Calculations on RbYIn2Br6 [R3] (+0.8% biaxial strain in the (10-10) plane) with HSE yield a V/N of 41.2 Å3/atom.
Calculations on CoPt₂Cu₂Al [Fmm2, No. 42] with PET-OMat-S (machine-learned potential) yield a V/N of 13.9 Å3/atom.
With GGA-PBEsol, we obtain for Cd₆S₂SeTe₃ [Cm, No. 8] (ε_biax = -1% in the (001) plane) a V/N of 29.6 Å3/atom.
With PET-OMAD-S (machine-learned potential), we obtain for TiGeSi2O8 [P3] a V/N of 17.9 Å3/atom.
Calculations on Yb₃InN₂ [P6₃/mmc, No. 194] with optPBE-vdW yield a V/N of 20.1 Å3/atom.
With MACE-MPA-0 (machine-learned potential), we obtain for NbCo4Mo [C2/m] a V/N of 12.8 Å3/atom.
When ZnO (P63mc) is measured, the volume is 11.90 Å³/atom (293 K, diffraction). Calculations on ZnO [R3m] with GGA-PBEsol yield a V/N of 11.9 Å3/atom.
With EAM (force field), we obtain for NiAu₄ [I4/mmm, No. 139] a V/N of 15.8 Å3/atom.